Computed values

Calculations on an isolated sheet of Mg2ZnCl6 in C2/m, No. 12 (2 layers) with PBE+D3(BJ) yield an ionization potential (IP) of 7.96 eV.

Calculations on the (11-20) surface of Al2AsSb in R3m (8.4 Å film) with HSE yield an ionization potential (IP) of 5.48 eV.

Calculations on a (110)-oriented α-copper indium diselenide surface (8.2 Å film) with DFT-LDA yield an ionization potential (IP) of 5.33 eV. In the lab, CuInSe2 (I-42d) shows an ionisation energy of 5.65 eV (single crystal, (011) face, photoelectron spectroscopy).

With GGA-PBE, we obtain for a (010)-oriented AgCuSnSe3 surface in Cm, No. 8 (4.1 Å film) an ionization potential (IP) of 5.07 eV.